Task: estimate the r2SCAN result for monoclinic lanthanum osmium oxide (La3Os2O10) (space group C2/m, monoclinic).
Answer: mass per unit volume 8.04 g/cm^3, formation energy with respect to competing phases -32 meV/atom and E_coh per atom 6.30 eV per atom

Q: What does r2SCAN give for BaSi6 (space group Cmcm)?
A: The ΔEf is -0.09 eV per atom.

Q: What does r2SCAN give for cubic cesium manganese fluoride (CsMn2F6) (space group Fd-3m, cubic)?
A: The V/N is 16.4 Å3/atom.

Q: What does r2SCAN give for tetragonal RbMn2PPo (space group I4mm, tetragonal)?
A: The ΔEf is -0.68 eV per atom.

Q: What does r2SCAN give for orthorhombic NaOH·2H2O (space group Pmm2, orthorhombic)?
A: The net magnetization is 0.00 μB/atom.

Task: estimate the r2SCAN+U result for K2CrRhF6 (space group Fm-3m).
Answer: net magnetization 0.50 μB/atom

Task: estimate the r2SCAN+rVV10 result for Tl4V2O7 (space group P-3m1).
Answer: V/N 17.7 Å3/atom
As measured, Tl4V2O7 (P-3m1) has a volume of 18.17 Å³/atom (293 K, diffraction).

Q: What does r2SCAN+U+rVV10 give for orthorhombic CrVTeBr3 (space group Ima2, orthorhombic)?
A: The ΔEf is -0.78 eV per atom.

Task: estimate the r2SCAN result for NbRh (space group P4/mmm).
Answer: bulk modulus B0 237 GPa

Task: estimate the r2SCAN+rVV10 result for orthorhombic potassium cobalt oxide (K2CoO3) (space group Cmcm, orthorhombic).
Answer: calculated VBM–CBM gap 1.29 eV

Q: What does r2SCAN+rVV10 give for tetragonal EuSiF6 (space group P4_2/mcm, tetragonal)?
A: The V/N is 12.4 Å3/atom.

Q: What does r2SCAN give for IrSeBr (space group P-3m1)?
A: The net magnetization is 0.00 μB/atom.